First-principles data

When orthorhombic GaAsO4 in Cmmm, #65 is calculated with r2SCAN, the atomic volume is 9.5 Å³ per atom. When GaAsO4 (P3121) is measured, the volume is 13.61 Å³/atom (173 K, diffraction).

We ran r2SCAN+rVV10 on orthorhombic Al3SbTe3 in Amm2, #38 and found that its atomic volume is 32.0 Å³ per atom.

We ran r2SCAN+U on MgBeTi2V2O8 in P21 and found that its atomic volume is 10.4 Å³ per atom.

We ran r2SCAN+D4 on trigonal scandium hafnium hydride (Sc2HfH6) in P-3m1, #164 and found that its atomic volume is 8.7 Å³ per atom.

When orthorhombic BiBeSiBO6 in Pca21, #29 is calculated with r2SCAN, the atomic volume is 10.5 Å³ per atom.

When TaMn in Pm-3m is calculated with PBEsol, the atomic volume is 13.8 Å³ per atom.

When monoclinic tantalum selenide (TaSe3) in P21/m, #11 is calculated with optB86b-vdW, the atomic volume is 21.8 Å³ per atom.

When cubic PaIrSn intermetallic in F-43m, #216 is calculated with r2SCAN, the atomic volume is 23.9 Å³ per atom.

We ran r2SCAN+rVV10 on Hg3TaW2S6 in Amm2 and found that its atomic volume is 20.3 Å³ per atom.

When trigonal lithium yttrium zinc arsenide (LiYZnAs2) in P3m1, #156 is calculated with r2SCAN, the atomic volume is 20.2 Å³ per atom.

When cubic zinc selenide (ZnSe) in Fm-3m, #225 is calculated with r2SCAN, the atomic volume is 18.8 Å³ per atom. In experiments on ZnSe (F-43m), the volume is 22.76 Å³/atom (diffraction).

When hexagonal ordered WSe1.5S0.5 in P-6m2, #187 is calculated with HSE06+D3, the atomic volume is 18.4 Å³ per atom.

We ran r2SCAN on triclinic Bi2O(SeO4)2 in P-1, #2 and found that its atomic volume is 14.8 Å³ per atom.

When triclinic ordered La2Gd2Cu2Zr0.5Ti0.5O10 in P-1, #2 is calculated with r2SCAN+U, the atomic volume is 12.9 Å³ per atom.

We ran r2SCAN on hexagonal Y2ScCu15 intermetallic in P6/mmm, #191 and found that its atomic volume is 14.2 Å³ per atom.

We ran r2SCAN on tetragonal lithium magnesium thorium sulfide (Li2MgThS4) in I-42m, #121 and found that its atomic volume is 19.8 Å³ per atom.

We ran r2SCAN on tetragonal lithium palladium silicide (Li2PdSi) in P42/mmc, #131 and found that its atomic volume is 12.9 Å³ per atom.

When tetragonal silver gold indium sulfide (AgAuIn2S4) in I-4, #82 is calculated with r2SCAN, the atomic volume is 24.4 Å³ per atom.

When tetragonal ordered AuCd0.75Zn0.25 in P4/mmm, #123 is calculated with r2SCAN, the atomic volume is 18.0 Å³ per atom.

We ran r2SCAN+rVV10 on monoclinic Li2GeSe3 in Cc, #9 and found that its atomic volume is 23.2 Å³ per atom.

When LuBO3 in R-3c is calculated with PBE0, the atomic volume is 12.8 Å³ per atom.

When tetragonal SbOCl in P4/nmm, #129 is calculated with r2SCAN+rVV10, the atomic volume is 17.7 Å³ per atom. Experimentally, SbOCl (P21/c) has a volume of 22.66 Å³/atom (diffraction).

When tetragonal strontium lead telluride (SrPb4Te5) in I4/mmm, #139 is calculated with r2SCAN+rVV10, the atomic volume is 34.8 Å³ per atom.

When Mo4TcSiB2 in I4/mcm is calculated with LDA, the atomic volume is 12.0 Å³ per atom.

We ran r2SCAN on cubic K2TiTeO6 in Fm-3m, #225 and found that its atomic volume is 11.9 Å³ per atom.

When monoclinic SrSbF in P21/m, #11 is calculated with vdW-DF-cx, the atomic volume is 25.0 Å³ per atom.

We ran HSE06+D3 on hexagonal titanium chloride (TiCl2) in P63/mmc, #194 and found that its atomic volume is 19.7 Å³ per atom.

When LuCuAl4 in I4/mmm is calculated with r2SCAN, the atomic volume is 16.4 Å³ per atom.

When orthorhombic ScOBr in Pnma, #62 is calculated with r2SCAN+rVV10, the atomic volume is 20.1 Å³ per atom. When ScOBr (Pmmn) is measured, the volume is 20.36 Å³/atom (293 K, diffraction).

We ran LDA on CaB2O4 in P63 and found that its atomic volume is 8.6 Å³ per atom. As measured, CaB2O4 (Pccn) has a volume of 10.35 Å³/atom (diffraction).

When monoclinic tin antimonide (Sn4Sb) in C2/m, #12 is calculated with r2SCAN, the atomic volume is 28.8 Å³ per atom.

When tetragonal magnesium beryllium telluride (MgBeTe2) in I-42d, #122 is calculated with r2SCAN+rVV10, the atomic volume is 27.4 Å³ per atom.